DFT results

[LAK] diamond cubic Si (Fd-3m), (001) surface, 4.1 Å film, hydrogen-capped: E_vac − E_CBM = 3.2 eV
[DFT-PBEsol] IrPtGeSi (P21/m), (010) surface, 3.6 Å film: work function = 4.7 eV
[PET-MAD-S 1.6 (machine-learned potential)] Re₂Hf (P6₃/mmc, no. 194): V/N = 17 Å^3/atom
[DFT-PBEsol] RuWO₄ (Cmmm, no. 65), (0 1 0) surface, 10.3 Å thick film: E_surf = 1.2 J m-2
[DFT-PBE] InSc₂N₃ (Immm, no. 71): computed smallest valence-to-conduction band gap at the same k-point = 1.637 eV
[r²SCAN+D3(BJ)] Ta2WMoS8 (Pmm2), Cl substituting for S (next to 1 Mo and 2 Ta), 12.5% Cl: DOS within ~0.4 eV of EF = 0.215 states/eV per atom
[DFT-PBE] B2 ruthenium monoaluminide (Pm3̄m, no. 221): V/N = 14 Å^3/atom [experiment: volume 13.39 Å³/atom (diffraction)]
[DFT-r2SCAN] RuTiTe (F4̄3m, no. 216): cell length a = 6.106 angstrom, ρ_calc = 8.069 g cm⁻³, average distance from each atom to its closest neighbor = 2.644 angstrom, minimum nearest-neighbour distance = 2.644 angstrom
[DFT (LDA)] InSbSeTe₂ (R3m, no. 160), sheet, number of layers: 2: computed smallest valence-to-conduction band gap at the same k-point = 0.361 eV
[DFT-PBE] hafnium titanate (I4₁/a, no. 88): V/N = 11 Å^3/atom
[DFT-r2SCAN] GeSiC2 (P3m1), neutral C vacancy (next to 4 Ge), 32-atom cell, from the pure elements (remark: doubtful: it includes the strain energy of another functional's geometry): formation energy E_f = 2.4 eV
[DFT-r2SCAN] GeSi3 (P3m1), neutral Ge vacancy (site 3 of 4), 48-atom cell, Si-rich: formation energy E_f = 3.3 eV
[DFT (LDA)] beta-HGaO₂, Sn on the Ga site, substitution level 1/8 (remark: doubtful: it includes the strain energy of another functional's geometry): substitution energy E_sub = 3.0 eV
[DFT-PBEsol] VTaN₂ (Imm2, no. 44), (1 0 0) surface, 5.7 Å thick film: DOS within ~0.2 eV of EF = 0.783 states/eV per atom
[PET-OMAD-S (machine-learned potential)] Al₄CuAu (I422, no. 97): ΔHf = -0.2 eV atom⁻¹
[DFT-PBE] IrMn₃ (P6₃/mmc, no. 194), (0001) surface, 4.0 Å thick film (remark: doubtful): DOS within ~0.2 eV of EF = 1.081 states/eV per atom